With rev-vdW-DF2, we obtain for Al5CuAg2 (#65) (-2.25% (010) biaxial strain) a near-Fermi-level density of states (DOS, window half-width ≈ 0.2 eV) of 0.335 states/eV per atom.
With rSCAN, we obtain for RuLuBa2O6 (#225) (starting from the R-3 structure) (remark: not the ground state; doubtful: it includes the strain energy of another functional's geometry) an energy difference ΔE with respect to the Fm-3m phase of -0.01 meV per atom.
Calculations on C22H10Cl4N2 (#2) (under 3 GPa pressure) with LDA (remark: doubtful) yield a directional harmonic mean hole mass ⟨1/mh*⟩⁻¹ of 1.800 m₀.
Calculations on In3Ga2P5 (I-4m2) with r2SCAN yield a heat of formation of -0.40 eV atom⁻¹.
With SevenNet-l3i5 (machine-learned potential), we obtain for GaNiTa (#63) a polycrystalline shear modulus in the Voigt-Reuss-Hill approximation of 30.48 GPa, a polycrystalline Young's modulus (Hill) of 86.51 GPa, an energy difference ΔE with respect to the F-43m phase of -89.50 meV per atom, an isotropic Poisson ratio (VRH) of 0.419, a longitudinal acoustic velocity (polycrystalline average) of 4.299 km/s and an aggregate shear-wave velocity VS of 1.604 km/s.
Calculations on 6H-ZnS (#186) (uniaxially strained by -1.5% along [11-20]) with HSE06 yield a directional harmonic mean hole mass ⟨1/mh*⟩⁻¹ of 0.493 m₀. Experiment gives unstrained ZnS (phase not stated) a hole mass of 0.58 m_e (300 K, zincblende and wurtzite not distinguished).
With PBEsol, we obtain for Mn3Si2Te6 (P-31c) (at 1.5 GPa) (remark: not the ground state) an a-axis length of 6.908 Å, a cell parameter along the c axis of 12.70 Å, a ρ of 6.240 g/cm3, a nearest-neighbor distance averaged over all atoms of 2.548 Å, a shortest bond length from Mn to its first coordination sphere of 2.735 Å and a first-shell Mn bond distance (max.) of 2.825 Å. Experiment gives Mn3Si2Te6 (hexagonal, P-31c) at ambient pressure a = 7.029 Å.
With PET-OMAD-S (machine-learned potential), we obtain for ordered MgPbSb0.5P0.5As (#1) a heat of formation of -0.03 eV atom⁻¹.
With PBEsol, we obtain for CoRbO2 (#194) a min. optical phonon freq. at Γ (imag. as negative) of 78.11 cm⁻¹.
With HSE06, we obtain for ordered Ba0.75Ca0.25Te (#123) a computed VBM–CBM gap of 2.24 eV.
Calculations on FeIrPt6 (I4/mmm) (+2% biaxial strain in the (001) plane) with PBEsol yield an out-of-plane strain ε⊥ for the (001) orientation of -2.233 %.
With HSE06, we obtain for IrRu2O6 (#164) (-1.6% (0001) biaxial strain) a near-Fermi-level density of states (DOS, window half-width ≈ 0.2 eV) of 0.275 states/eV per atom.
Calculations on ZrNa2SeO6 (#148) (+2% (0001) biaxial strain) with r2SCAN yield a computed lowest direct band-gap energy E_dir of 2.297 eV.
Calculations on rocksalt CdO with r2SCAN yield an average volume per atom of 13.2 Å³ per atom. When CdO (Fm-3m) is measured, the volume is 12.95 Å³/atom (diffraction).
With RPA@r²SCAN, we obtain for WVGe (#129) a heat of formation of -0.02 eV atom⁻¹.
Calculations on Al5GaInP7 (#160) (-1% (0001) biaxial strain) with HSE06 yield an electron band mass of 0.32 m₀.
Calculations on ULi4Cs2O6 (#164) with r²SCAN+D3(BJ)-ATM yield an average volume per atom of 14.5 Å³ per atom.
With PBEsol, we obtain for ordered MgSn0.5Si0.5N2 (#121) (uniaxially strained by +0.5% along [001]) a strong-absorption edge at α = 10 × 10⁴ cm⁻¹ of 3.348 eV, a spectral reflectance at 589 nm of 19.80 %, a n(589 nm) of 2.597, an extinction coefficient at 589 nm of 0.120, a n(193 nm) of 2.451 and an extinction coefficient at 193 nm of 1.172.
With PBEsol, we obtain for Ag2ZnAsSeS3 (Cc) a near-Fermi-level density of states (DOS, window half-width ≈ 0.4 eV) of 0.341 states/eV per atom and a relative energy E_rel (reference: P1 ordering) of 2.882 meV per atom.
With PBEsol, we obtain for Pt9MnSc2 (#139) (remark: not the ground state) an average volume per atom of 15.1 Å³ per atom.
With PBEsol, we obtain for Re3Ta5 (#123) (remark: without LO-TO splitting) a highest phonon wavenumber at q = 0 (without LO–TO splitting) of 212 cm⁻¹.
With vdW-DF-C09, we obtain for SnAu (#71) a computed VBM–CBM gap of 0.00 eV. Experimentally, SnAu (B8_1, P63/mmc) has a band gap of 0 eV (a metal, no gap).
Calculations on NbZn2Al (P4/mmm) with r2SCAN yield a second-order elastic constant C13 of 81.42 GPa, a second-order elastic constant C33 of 237.0 GPa, a second-order elastic constant C44 of 101.7 GPa, an isotropic Poisson ratio (VRH) of 0.225, a longitudinal acoustic velocity (polycrystalline average) of 6.113 km/s and an aggregate shear-wave velocity VS of 3.643 km/s.
With PBE0, we obtain for NaAuS (#63) an average volume per atom of 23.8 Å³ per atom.
Calculations on PtSn2VSe8 (#156) (uniaxially strained by -1.6% along [0001]) with rVV10 yield an average volume per atom of 24.0 Å³ per atom.
Calculations on MgLaFe2Sb2 (P-3m1) with PBEsol yield a heat of formation of -0.34 eV atom⁻¹.
With LDA, we obtain for C14H4S12 (P-1) (-3% biaxial strain in the (001) plane) a computed lowest direct band-gap energy E_dir of 0.825 eV.
With HSE06, we obtain for Mg3Zn2STe4 (R3m) a heat of formation of -0.87 eV atom⁻¹.
With r2SCAN, we obtain for Zn5HgSe2Te4 (#156) a directional harmonic mean hole mass ⟨1/mh*⟩⁻¹ of 0.237 m₀.
With PBEsol, we obtain for GaCo2Fe2 (#166) a near-Fermi-level density of states (DOS, window half-width ≈ 0.2 eV) of 0.574 states/eV per atom, a spin polarization P close to the Fermi level of -25.04 %, a largest local spin magnetic moment μ_spin of 2.423 Bohr magnetons, a magnetocrystalline anisotropy energy (positive for an easy axis) of 0.100 meV per atom, a magnetocrystalline anisotropy energy density (positive for an easy axis) of 1.429 MJ/m³ and an orbital magnetic moment of the most magnetic element of 0.053 Bohr magnetons.
Calculations on ScGe2SbTe5 (P3m1) (at 2 GPa) with evGW0@r²SCAN (remark: doubtful) yield a computed lowest direct band-gap energy E_dir of 0.437 eV.
Calculations on C15 Mo2Zr (#227) with MACE-MPA-0 (machine-learned potential) yield a polycrystalline shear modulus in the Voigt-Reuss-Hill approximation of 62.04 GPa, a polycrystalline Young's modulus (Hill) of 165.6 GPa, a second-order elastic constant C11 of 228.2 GPa, a second-order elastic constant C12 of 136.2 GPa, a second-order elastic constant C44 of 75.79 GPa and an isotropic Poisson ratio (VRH) of 0.335. Measurements on Mo2Zr (Fd-3m) find a shear modulus of 66.1 GPa (C15 Laves, polycrystal, sample with 5% Mo, corrected for porosity, ultrasonic pulse-echo).